C6H5BF2O2 (P21/c): calculated and measured properties

### Volume
| source | value | notes |
|---|---|---|
| r2SCAN+rVV10 | 9.55 Å³/atom | calculated |
| experiment | 10.03 Å³/atom | 100 K, diffraction |
| experiment | 9.84 Å³/atom | 100 K, diffraction |
| experiment | 10.10 Å³/atom | 100 K, diffraction |